| Compound | Symmetry | Case | Method | Atomic volume [Å3/atom] | experiment |
|---|---|---|---|---|---|
| NiVB | Pnma, no. 62 | - | DFT (r2SCAN) | 9.4 | - |
| BeMgS2 | I-42d, no. 122 | - | hybrid DFT (HSE06) | 18.1 | - |
| Pa3InN6 | Cmc21, no. 36 | - | r2SCANh | 14.4 | - |
| SiP | P63/mmc, no. 194 | - | r2SCAN+rVV10 | 20.6 | SiP (Cmc21): volume = 20.64 Å³/atom (293 K, diffraction) |
| NpLa2O4S | P4/mmm, no. 123 | - | r2SCAN+U | 17.2 | - |
| AlGaCuF7 | Imma, no. 74 | - | r2SCAN+D4 | 12.3 | - |
| Ru3Hf3As2Te | P-62m, no. 189 | - | r2SCAN+rVV10 | 16.8 | - |
| CdAcPO | P4/nmm, no. 129 | - | DFT (r2SCAN) | 21.3 | - |
| Li2GeS3 | P61 | - | DFT (r2SCAN) | 20.3 | - |
| NbInO3 | R3m, no. 160 | - | r2SCANh | 14.9 | - |
| Au3TlS2 | P-3m1, no. 164 | - | DFT-PBEsol | 24.4 | - |
| TiBr2 | P63/mmc, no. 194 | - | optB86b-vdW | 22.6 | - |
| Rb2GaTiAs3O12 | Cc, no. 9 | spin-paired calculation | DFT (r2SCAN) | 14.8 | - |
| K2B2S5 | Pbcn, no. 60 | - | hybrid DFT (HSE06) | 33.3 | - |
| Mo4Sc3LuC8 | R-3m, no. 166 | - | DFT (r2SCAN) | 11.3 | - |
| MgAs2 | P41212 | - | r2SCAN+rVV10 | 26.6 | - |